Simulation summary

Calculations on BaLaGaO4 [P212121, orthorhombic] with r2SCAN yield an elongation of the equilibrium shape of 1.07, a flatness of the equilibrium shape of 1.04, a share of the equilibrium shape on its main form of face of 23 %, a mean surface energy of the equilibrium shape of 1.04 J/m², a formation energy of a 5 nm particle of -2.865 eV per atom and a sphericity of the equilibrium shape of 0.95.
Calculations on Na3VO4 [P-421c, tetragonal] with r2SCAN yield a volume of 12.8 Å³/atom.
With HSE06, we obtain for CuBS2 [I-42d, tetragonal] a calculated band gap of 2.74 eV. Experimentally, it has a band gap of 3.61 eV (powder, UV-Vis diffuse reflectance).
With r2SCAN, we obtain for TiNbSi3Sb [Cmcm, orthorhombic] a magnetic moment of 0.00 μB/atom.
Calculations on Ba2Pt2Al [Immm] with PBE yield a magnetic moment of 0.00 μB/atom.
Calculations on BaErCuSe3 [Cmcm] with HSE06 (remark: 4f levels left out) yield a calculated band gap of 1.74 eV.
Calculations on the TiC/HfO2/SiO2 structure (t_HfO2 = 2.1 nm, t_SiO2 = 0.5 nm) whose cap, oxygen, contact and second planes respectively contain 1 Al, 3 vacant site(s), 4 vacant site(s) and 4 N with PBE yield a threshold voltage of 0.743 V, a log10 of the gate leakage of -7.31 A/cm², a channel charge of 0.146 10¹²/cm², an effective work function of 4.94 eV and a work of separation of 9.78 J/m².
Calculations on the Pt3Sn/Ru/Pt(111) slab strained by +1.5% and held at 150 °C with PBE yield a lowest exchange energy with the second layer of 0.54 eV, a M-CO stretch of atop CO of 459 cm⁻¹, a desorption temperature of 365 K and a CO coverage of 0.25 ML.